According to MACE-MPA-0 (machine-learned potential), AgCu₃Ni₂Sn₂ in Amm2 has a modulus of rigidity (Hill average) of 37.21 GPa, a Young's modulus (Voigt–Reuss–Hill average) of 100.3 GPa, a Poisson's ratio (Hill) of 0.348, a longitudinal sound speed in the polycrystalline material of 4.160 km/s, a polycrystalline shear wave velocity of 2.010 km/s and a Debye temperature from elastic constants of 274.4 K.
According to DFT-PBE, Zr2CSi in Pmmn (at 12 GPa) has a mean atomic volume of 15 Å³/atom.
According to DFT-r2SCAN, Ge5SnN8 in Pm (remark: doubtful: it includes the strain energy of another functional's geometry) has a formation enthalpy of -0.1 eV/atom.
According to DFT-r2SCAN, c-Zr₃N₄ in I-43d (remark: without LO-TO splitting) has a highest optical phonon frequency at Γ of 675 cm-1.
According to DFT-PBEsol, Zn3Al2SnO8 in Cm (on the lattice of Cd3Al2SnO8) has a me* of 0.22 mₑ.
At the DFT-PBEsol level, Sc2AlN3 in P-3m1 (+1% uniaxial strain along [1-100]) shows a mean atomic volume of 10 Å³/atom.
According to DFT-PBE, Rb₄PCl in P-6m2 has a lowest q = 0 optical phonon frequency ν_opt (minus sign if imaginary) of -27.75 cm-1.
At the DFT-r2SCAN level, Ti₄Pt₃NiSi₈ in Pm shows a theoretical band gap Eg of 0.0 eV.
At the DFT-r2SCAN level, SiC in P-6m2 shows a mean atomic volume of 9 Å³/atom. Experimentally, SiC (24-layer polytype, R3m) has a volume of 10.37 Å³/atom (diffraction).
According to LAK, Si5Ge4Sn in R3m (at 2 GPa) (remark: doubtful: so small a gap may close between the k-points) has a theoretical band gap Eg of 0.1 eV.
At the DFT (LDA) level, SnGe₂SiO₈ in Cmm2 shows a me* of 0.28 mₑ.
According to DFT-PBE, InLiO in P4₂22 (at 6 GPa) has a mean atomic volume of 16 Å³/atom.
At the DFT-PBEsol level, spinel CuGa₂O₄ shows a density of states within about 0.4 eV of the Fermi energy of 0.467 states/eV per atom, a spin polarization near the Fermi level of -74.42 % and a highest spin magnetic moment among all atomic sites of 0.612 μ_B.
At the PW91 level, Na4Cl3Br in P4/mmm shows a theoretical direct gap Eg,dir of 3.571 eV.
At the DFT-PBE level, ScAlN₂ in P4/mmm ((110) in-plane biaxial strain of +0.8%) shows a lowest q = 0 optical phonon frequency ν_opt (minus sign if imaginary) of 95.12 cm-1.
According to DFT (LDA), ZnZrO₂Se in P4/mmm has a mean atomic volume of 17 Å³/atom.
At the r2SCAN+D3(BJ) level, CsBi₂ in Fd-3m shows a mean atomic volume of 38 Å³/atom.
According to PET-MAD-S 1.6 (machine-learned potential), Ta₃Nb₂Ru₅ in P4/mmm (remark: doubtful: it relaxed to a cell whose proportions differ from the given one's by over 8%) has a formation enthalpy of -0.3 eV/atom.
At the r2SCAN+rVV10 level, BN in Fmm2 (-2% uniaxial strain along [010]) shows a lowest q = 0 optical phonon frequency ν_opt (minus sign if imaginary) of 761.1 cm-1.
At the DFT-PBE level, ZrSi₂O₆ in C2 shows a minimum first-shell distance around Si of 1.629 Å and a maximum first-shell Si–neighbour separation r_max of 1.641 Å.
According to DFT-PBEsol, MoN in P63/mmc has a polycrystalline shear wave velocity of 5.001 km/s and a Debye temperature from elastic constants of 771.9 K.
According to PBE+D3(BJ), MoSTe in P3m1 ((0001) in-plane biaxial strain of +1.6%) has a lattice strain Δd/d0 of the (0001) planes of -0.682 %.
At the MACE-MPA-0 (machine-learned potential) level, Au9Ag2PdIn3 in P3m1 shows a mean atomic volume of 21 Å³/atom.
According to DFT-PBEsol, BaCoSO in Cmcm (spins ferromagnetic) has a mean atomic volume of 18 Å³/atom.